Calculated properties

With DFT-PBEsol, we obtain for PbLa2SeS3 (Pnma) a mass density of 6.15 g cm⁻³.
With DFT-HSE06, we obtain for thortveitite-type Lu2Si2O7 a theoretical direct band gap of 6.51 eV, a mass density of 6.20 g cm⁻³ and an energy above the convex hull of competing phases of -19 meV atom⁻¹. When it is measured, the optical gap is 7.15 eV (10 K, exciton peak in synchrotron VUV luminescence excitation) and the density is 6.23 g/cm³ (thortveitite type, monoclinic).
With a calculation of effective masses (r²SCAN on HSE06's structure, without spin-orbit coupling), we obtain for Ta3Sr2KO10 (Amm2) a vertical energy spacing from the valence band edge to the next band below of 0.01 eV, a closest approach in energy of the next band to the lowest conduction band in the vicinity of the CBM of 0.52 eV and a closest approach in energy of the top valence band to the next lower band around the VBM of 0.00 eV.
With DFT-r2SCAN, we obtain for trigonal Ti5Na4O12 a highest Γ-point phonon frequency without LO–TO splitting of 911 cm-1, a dominant Raman peak position (120–400 cm⁻¹ window) of 305 cm-1, a Raman scattering efficiency of the strongest peak in the 120–400 cm⁻¹ range of 208.4 10⁻⁹ per cm and steradian, a differential Raman cross-section per unit volume summed over all non-LO lines between 120 and 400 cm⁻¹ of 999.1 10⁻⁹ per cm and steradian and a Raman area ratio A_peak/A_total (strongest peak within 120–400 cm⁻¹ over full spectrum) of 10 %.